Ru₁₁Rh [Amm2] was studied in GGA-PBEsol, where its volume per atom equals 13.3 Å3/atom.
Within GGA-PBE, Ba₂SnTiO₆ [P4/mmm] (biaxially strained by -1% in the (001) plane) is found to have a volume per atom of 13.7 Å3/atom.
Within vdW-DF-cx, Ni₃Zn₃Pb₂ [Pmm2] (in the Ni₃Zn₃Sn₂ lattice) is found to have a density of states within about 0.2 eV of the Fermi energy of 0.421 states/eV per atom.
Within GGA-PBEsol, perovskite TiFeO₃ (biaxially strained by +2% in the (100) plane) (remark: not the ground state) is found to have a volume per atom of 10.0 Å3/atom. In experiments on unstrained TiFeO3 (R-3), the volume is 10.53 Å³/atom (diffraction).
Within GGA-PBE, Pb₃HfSn₂O₉ [Cmmm] (remark: doubtful) is found to have a mh* (harmonic average over directions) of 1.671 m0.
Within LDA, nickel disilicide [Fm3̄m] is found to have an elastic stiffness coefficient c44 of 79.04 GPa.
TiSn₃S₈ [R3̄m] (uniaxial strain ε = +1% along [11̄00]) was studied in r²SCAN, where its average Poisson strain equals -0.227 %.
GeBi₂Sb₂Te₇ [P3m1] was studied in rev-vdW-DF2, where its cell length a equals 4.346 Å, its unit-cell parameter c equals 23.82 Å, its ρ equals 6.935 g/cm³ and its average nearest-neighbor distance ⟨dNN⟩ equals 3.055 Å.